{"formula": "alpha-V2O5", "sg": "Pmmn", "case": "-3% biaxial strain in the (100) plane", "experimental value": "unstrained V2O5 (Pmmn): static permittivity = 14", "xc": "DFT-PBEsol", "static ε_r": 21.3}
{"formula": "CdNa₂SiSe₄", "sg": "I-42m", "xc": "DFT-PBEsol", "static ε_r": 14.5}
{"formula": "Sr2HfPtO6", "sg": "C2/m", "xc": "r2SCAN+D3(BJ)-ATM", "static ε_r": 17.7}
{"formula": "Cd₂MgC₃N₆", "sg": "C2/m", "xc": "DFT-PBEsol", "static ε_r": 10.9}
{"formula": "MgH₄O₂Br₂", "sg": "C2/m", "xc": "DFT-PBEsol", "static ε_r": 5.3}
{"formula": "SrH4O2BrCl", "sg": "Cm", "xc": "DFT (LDA)", "static ε_r": 5.2}
{"formula": "tin(IV) sulfide", "sg": "Fd-3m", "case": "shear strain of +3.6% between the [001] and [110] directions", "experimental value": "unstrained SnS2 (P-3m1): static permittivity = 17.8 (in the basal plane)", "xc": "DFT-PBEsol", "remark": "doubtful", "static ε_r": 13.7}
{"formula": "Be₄SO₃", "sg": "Amm2", "case": "(001) in-plane biaxial strain of -1%", "xc": "r2SCAN+D3(BJ)", "static ε_r": 8.6}
{"formula": "InAl₅Y₆O₁₈", "sg": "Cm", "xc": "DFT-r2SCAN", "static ε_r": 11.8}
{"formula": "LuLiSeTe", "sg": "P3m1", "xc": "DFT-PBEsol", "static ε_r": 12.8}
{"formula": "Ca₂BaP₂", "sg": "P-3m1", "case": "uniaxial [11-20] strain of -1.5%", "xc": "DFT-PBEsol", "static ε_r": 16.1}
{"formula": "BiBaK", "sg": "F-43m", "xc": "DFT-PBEsol", "remark": "doubtful", "static ε_r": 10.2}